Computed values

- WMoO$_6$ (P2$_1$/c, monoclinic): hybrid DFT (HSE06) volume 13.9 Å³ per atom
- ZnDyCsSe3 (Cmcm): the study of doping limits (r²SCAN+rVV10, against HSE06's band edges) p-type doping limit above the valence-band top -0.33 eV, n-type doping limit below the conduction-band bottom 0.59 eV
- ZnMoTeO$_6$ (P2$_1$2$_1$2, orthorhombic): r²SCAN+D4 magnetic moment 0.00 μB per atom
- CsRh3O6 (P-4): DFT (r2SCAN) (remark: the magnetic order is undecided) magnetic moment 0.12 μB per atom
- RuB$_2$ (ruthenium diboride) (R$\bar{3}$m, rhombohedral): DFT (r2SCAN) volume 8.9 Å³ per atom; vs experimental value: RuB2 (Pmmn): volume 8.97 Å³/atom (diffraction)
- BiSe$_2$ (bismuth diselenide) (P$\bar{3}$m1, trigonal), (01$\bar{1}$2) face: r²SCAN+rVV10 work function 5.12 eV
- NbPt(111) slab (Pmmn, orthorhombic): DFT (r2SCAN) surface energy 2.30 J/m²
- ZnAl12 (P63/m): DFT (r2SCAN) density 3.13 g/cm³, energy above competing phases 31 meV/atom, cohesive energy 3.40 eV/atom, states at Fermi level 0.34 per eV per atom
- TaGaSb(001) slab (P4/nmm, tetragonal): DFT (r2SCAN) work function 4.72 eV
- YCr4C4 (P42/nmc): DFT (r2SCAN) magnetic moment 0.00 μB per atom
- NaNiVO$_4$ (R$\bar{3}$, rhombohedral): r²SCAN+U volume 13.5 Å³ per atom
- NbV$_3$Re$_4$(114) slab (I4/mmm, tetragonal): DFT (r2SCAN) surface energy 3.34 J/m²